Calculated properties

crystal, space group, case, method, remark, result, experimental value
orthorhombic Si3Ge5, Pmm2, -0.75% biaxial strain in the (100) plane, DFT (PBEsol), -, lowest zone-center optical phonon frequency (negative if imaginary) 76.32 1/cm, -
Al2PAs, R3m, +0.75% biaxial strain in the (11-20) plane, DFT (PBE), -, "strain energy 1.223 meV/atom; average in-plane normal stress (+ tensile, − compressive) 1.169 GPa", -
gamma′-Ni3Al, Pm-3m, -, r2SCAN meta-GGA, -, magnetic moment per atom 0.22 μB/atom, saturation moment per atom = 0.0563 μB (magnetization measurement)
Ba2BiTaO6, Pmm2, -, DFT (PBE), doubtful, directional harmonic mean hole mass ⟨1/mh*⟩⁻¹ 1.036 m_0, -
GeZrTi2O8, Imm2, -, DFT (PBE), -, directional harmonic mean hole mass ⟨1/mh*⟩⁻¹ 2.083 m_0, -
tetragonal Ga2S2Te, I41md, at 1 GPa, DFT (PBEsol), -, relative volume change -3.377 %, -
open-framework Si (Si24), Cmcm, -0.75% biaxial strain in the (001) plane, DFT (PBE), without LO-TO splitting, highest phonon wavenumber at q = 0 (without LO–TO splitting) 528 1/cm, "unstrained Si (Fd-3m): highest zone-centre phonon = 521 cm⁻¹ (at room temperature, by Raman spectroscopy)"
trigonal Zn3MgO4, P3m1, "+2% uniaxial strain along [0001], other dimensions held", DFT (PBEsol), doubtful: the differences between the cells may be largely numerical noise or rounding, effective mass of electrons 0.19 m_0, -